How well do first-principles methods describe C4H6N4O (P21/c)?

Volume
- calculated, r2SCAN+rVV10: 8.08 Å³/atom
- expt.: 8.48 Å³/atom (173 K, diffraction)